Simulation summary

Compound, Symmetry, Case, Method, Result, experimental value
HfNbTi2O8, Cm, "biaxially strained by +1.5% in the (001) plane, cell otherwise fixed", SevenNet-l3i5 (machine-learned potential), "E_strained − E_unstrained 6.447 meV atom⁻¹; average in-plane normal stress (+ tensile, − compressive) 4.890 GPa", -
MgHg2Te3, I-4m2, "-2.4% uniaxial strain along [110], other dimensions held", DFT-PBE, theoretical band gap 0.2 eV, -
cobalt disilicide (CoSi2), Cmce, -, DFT (LDA), mean density of states in a window of roughly ±0.4 eV centred on EF 0.292 states/eV per atom, -
rock-salt barium selenide, -, -, DFT-r2SCAN, D_calc 4.896 g/cm3; mean distance to the closest neighbouring atom 3.322 Å; a 6.645 Å; average Se-site bond length (6 nearest neighbors) 3.322 Å, "density 5.02 g/cm³ (cubic, 298 K), a = 6.59 Å (powder, X-ray diffraction)"
SrMn2BiO6, I4mm, in the ferromagnetic phase, DFT-PBEsol, E_form -2.0 eV/atom, -
gallium nitride (GaN), -, +0.75% (0001) biaxial strain, DFT-r2SCAN, "E_strained − E_unstrained 1.813 meV atom⁻¹; average in-plane normal stress (+ tensile, − compressive) 3.400 GPa", -
Ge3Sn3N8, Pm, -, DFT-r2SCAN, V/N 14 Å³/atom, -
Mg2Cd2Te3Se, C2, -1% (001) biaxial strain, DFT-PBEsol, a 14.06 Å; length of lattice vector b 6.281 Å; cell parameter along the c axis 6.418 Å; D_calc 4.809 g/cm3; mean distance to the closest neighbouring atom 2.670 Å; min. Se–1NN distance 2.572 Å, -
In3GaAl2N6, P3m1, "biaxially strained by +2.4% in the (11-20) plane, cell otherwise fixed", DFT-PBEsol, "directionally averaged hole effective mass (harmonic mean) 0.201 m_e; E_strained − E_unstrained 16.79 meV atom⁻¹; average in-plane normal stress (+ tensile, − compressive) 8.370 GPa", -
NbRh, Pmma, "+2% [010] uniaxial strain, lateral dimensions fixed", SCAN, theoretical band gap 0.0 eV, "unstrained NbRh (B19, Pmma): band gap 0 eV (a metal, no gap)"
ruthenium monosilicide (RuSi), P-6m2, -, DFT (LDA), V/N 13 Å³/atom, -
silicon carbide (SiC), P3m1, -, GW (G0W0@PBEsol), "theoretical direct gap Eg,dir 3.806 eV", "SiC (3C, F-43m): smallest direct gap 6.0 eV (298 K)"
YScInN3, Imm2, -, PET-OMAD-S (machine-learned potential), V/N 13 Å³/atom, -
Na2PdC2, P-3m1, -, DFT-PBEsol, D_calc 3.265 g/cm3; mean distance to the closest neighbouring atom 1.952 Å; a 4.459 Å; cell parameter along the c axis 5.211 Å; average Na-site bond length (12 nearest neighbors) 3.041 Å, a = 4.464 Å (powder diffraction)
YFe3, R-3m, -0.8% (0001) biaxial strain, DFT-PBE, a 5.049 Å; cell parameter along the c axis 24.39 Å; D_calc 7.119 g/cm3; mean distance to the closest neighbouring atom 2.572 Å; min. Fe–1NN distance 2.445 Å; longest center-to-vertex distance in the Fe coordination polyhedron 2.540 Å, "unstrained YFe3 (PuNi3 type, R-3m): a = 5.133, c = 24.6 Å"
SiGe, P6_3/mmc, -, LDA (VWN), mean density of states in a window of roughly ±0.2 eV centred on EF 0.375 states/eV per atom, -